Computed values

Calculations on ordered In0.5Ga1.5O3 [R32] with GGA-PBEsol yield a calculated Eg of 2.09 eV. Experiment gives In0.5Ga1.5O3 (alloy) a band gap of 4.55 eV (film).

With GGA-PBEsol, we obtain for indium gallium zinc oxide [R3m] (-0.5% uniaxial strain along [11-20]) a calculated lowest direct bandgap of 1.139 eV. In the lab, unstrained InGaZnO4 (R-3m) shows a band gap of 3.27 eV (powder, optical gap).

Calculations on NaYPd10 [P6/mmm] (+1.6% uniaxial strain along [0001]) with SevenNet-l3i5 (machine-learned potential) yield an E_strained − E_unstrained of 2.618 meV per atom and a uniaxial stress (tension positive) of 2.854 GPa.

With PET-OMat-S (machine-learned potential), we obtain for In2Al4NP5 [Cm] (+1.5% uniaxial strain along [100]) an E_strained − E_unstrained of 1.593 meV per atom and a uniaxial stress (tension positive) of 1.685 GPa.

Calculations on zirconium(IV) fluoride [Ccce] with SevenNet-0+D3(BJ) (machine-learned potential) yield a ΔEf of -3.57 eV atom⁻¹. Experimentally, ZrF4 (β, monoclinic, C2/c) has a formation enthalpy of -456.8 kcal/mol (single crystal, 298.15 K).

Calculations on L12 Fe3Pt (at 12 GPa) with GGA-PBE (remark: doubtful) yield a net magnetic moment μ of 2.04 μ_B/atom. As measured, Fe3Pt (Cu3Au (L1_2) type, ordered, Pm-3m) at ambient pressure has a saturation moment per atom of 2.2 μB (extrapolated to 0 K, magnetization).

Calculations on SiSn [P63mc] with GGA-PBE yield a volume per atom of 27.9 A^3/atom.

With GGA-PBEsol, we obtain for NiAs-type titanium monoarsenide a lowest optical phonon frequency at Γ (imaginary shown as negative) of 190.3 cm⁻¹.